First-principles data

PtSiGe [Imma]; r2SCAN; atomic volume 17.0 Å^3/atom
C6H12Se2 [P-1]; rVV10; E_form -0.10 eV atom⁻¹
CrPtF6 [P-31c], same cell size and shape as CoPtF6; HSE06; total magnetic moment per atom 0.50 μB per atom
RuB [P-6m2], at 3 GPa; rSCAN; atomic volume 10.0 Å^3/atom
ordered BeS0.5Te0.5 [Pmc21]; MACE-MPA-0 (machine-learned potential); lowest Γ-point phonon frequency excluding acoustic modes (imaginary reported as negative) 76.19 cm^-1
NbAu7 [Fm-3m]; SCAN+rVV10; computed Eg 0.00 eV
Rb5CuO2Te [P4/mmm], on the lattice of Cs5CuO2Te; SevenNet-0 (machine-learned potential); C44 6.45 GPa; Poisson's ratio νH in the Hill approximation 0.242; longitudinal sound speed in the polycrystalline material 2.405 km s⁻¹; isotropic aggregate VS 1.403 km s⁻¹; θD from elastic constants 137.4 K
Ge6H22N2O6P2 [P21/c]; rVV10 (remark: doubtful); reciprocal of the direction-averaged inverse hole effective mass 5.476 m_e
Ta7Mo [P4/mmm], +1% biaxial strain in the (001) plane; EAM (force field); atomic volume 17.8 Å^3/atom
Zr2Ti2B3 [C2/m]; PET-OMat-S (machine-learned potential); bulk modulus B 118 GPa
tetragonal lead(II) titanate; PBEsol (remark: doubtful: it relaxed to a cell whose proportions differ from the given one's by over 8%); atomic volume 12.7 Å^3/atom [experimental value: volume = 12.68 Å³/atom (298 K, diffraction)]
C5H5N3O [P-1], at 8 GPa; MACE-MPA-0+D3(BJ) (machine-learned potential) (remark: without LO-TO splitting); ω_max(Γ) 3515 cm^-1
SrGa2PtO6 [R-3]; r2SCAN; E_form -1.95 eV atom⁻¹
BaHOBr [P63mc]; HSE06 (remark: doubtful: it includes the strain energy of another functional's geometry); E_form -2.17 eV atom⁻¹
Ca3NiMnO6 [R-3c], -3.6% biaxial strain in the (11-20) plane, other dimensions held; HSE06 (remark: not the ground state); total magnetic moment per atom 0.45 μB per atom
inverse perovskite Sc3InN; LDA (remark: doubtful: it includes the strain energy of another functional's geometry); E_form -1.36 eV atom⁻¹